Simulation summary

With r2SCAN meta-GGA, we obtain for CdSiO3 (cadmium metasilicate) [C2/c] a cell volume per atom of 12.2 Å^3/atom. As measured, CdSiO3 (P21/c) has a volume of 12.62 Å³/atom (293 K, diffraction).
With r2SCAN+U, we obtain for YbFe4Cm3O12 [Pm] a minimum Fe–O interatomic distance of 1.99 Å, a minimum Yb–O interatomic distance of 2.20 Å and a Cm–O nearest-neighbor distance of 2.31 Å.
With r2SCAN+rVV10, we obtain for recoil-free γ-ray resonance absorption by tin-119 in Sn2InGeTe4 [P2/m] a mean IS (vs. CaSnO3 or SnO2) of 3.36 mm/s.
Calculations on Ti3W [Fm-3m] with r2SCAN meta-GGA yield a real dielectric function ε_1(633 nm) of 0.88 and an imaginary dielectric function ε_2(633 nm) of 14.
With r2SCAN meta-GGA, we obtain for Zr3GeC [Cmcm] a rigidity modulus of 95.6 GPa, an E of 237 GPa, a lateral contraction ratio ν of 0.24, a ρ of 6.79 g/cm^3, a bulk modulus of elasticity of 152 GPa and a universal anisotropy index A^U of 0.43.
With r2SCAN+rVV10, we obtain for V5RbTe8 [C2/m] a cell volume per atom of 26.7 Å^3/atom.
With r2SCAN meta-GGA, we obtain for SnPd2BaAs [P4/nmm] a minimum Pd–As interatomic distance of 2.60 Å, a minimum Pd–Sn interatomic distance of 2.75 Å and a minimum Ba–Pd interatomic distance of 3.39 Å.
Calculations on Al3Ba3P5 [R-3c] with r2SCAN+rVV10 yield an effective mass of holes in the a–b plane of 1.6 m_0 and a hole effective mass along [001] of 2.4 m_0.
Calculations on Li2NiAl8 [P4/mmm] with r2SCAN meta-GGA yield a minimum Ni–Al interatomic distance of 2.43 Å, a nearest-neighbour Al–Al distance of 2.68 Å and a minimum Li–Al interatomic distance of 2.79 Å.
With r2SCAN meta-GGA, we obtain for Th4Si3S [I4/mmm] a Th 6d partial density of states at the Fermi level per eV per Th atom of 0.37, a Th 5f partial density of states at the Fermi level per eV per Th atom of 0.24, a Si 3p partial density of states at the Fermi level per eV per Si atom of 0.21 and a S 3p partial density of states at the Fermi level per eV per S atom of 0.031.
With r2SCAN+rVV10, we obtain for recoil-free γ-ray resonance absorption by tin-119 in SnZnRbCl5 [C2/c] a Sn isomer shift relative to CaSnO3 or SnO2 of 4.37 mm/s, a tin quadrupole splitting Δ of 0.85 mm/s, a principal component of the electric field gradient at the tin site of -10.2 ×10²¹ V/m² and a η of the EFG at Sn of 0.16.
Calculations on Ni2Co7 [P-31m] with r2SCAN meta-GGA (remark: metallic, and in good metals electrons carry most of the heat) yield a Pugh ratio (K/G) of 2.19, a v_l of 6.18 km/s, a transverse speed of sound of 3.29 km/s, a mean acoustic wave velocity of 3.68 km/s, a Θ_D of 497 K and a minimum lattice thermal conductivity of 1.5 W/(m·K).
Calculations on BaSrPdAg [F-43m] with r2SCAN meta-GGA yield an optical reflectivity R at 450 nm of 50 %, an optical reflectivity R at 550 nm of 47 %, an optical reflectivity R at 633 nm of 46 % and an optical reflectivity R at 650 nm of 47 %.
Calculations on VOF (vanadium(III) oxyfluoride) [Pnma] with r2SCAN+U yield an a-axis hole effective mass of 3.6 m_0, a hole effective mass along [001] of 4.8 m_0 and a m_h* (∥ b) of 10 m_0.
Calculations on In2Ba3P4 [C2/c] with r2SCAN+rVV10 yield a density-of-states mass of conduction electrons of 1.6 m_0, an effective DOS N_c (T = 300 K) of 4.9e+19 cm^-3, an E_CB2 − E_CB1 of 0.00 eV, a hole effective mass of 0.58 m_0, a valence band DOS mass of 0.70 m_0 and a valence band effective density of states N_v at 300 K of 1.5e+19 cm^-3.
With r2SCAN+rVV10, we obtain for C20H18O [P-1] a formation energy relative to the convex hull of 147 meV atom⁻¹, an atomisation energy per atom of 5.17 eV/atom and a ρ of 1.35 g/cm^3.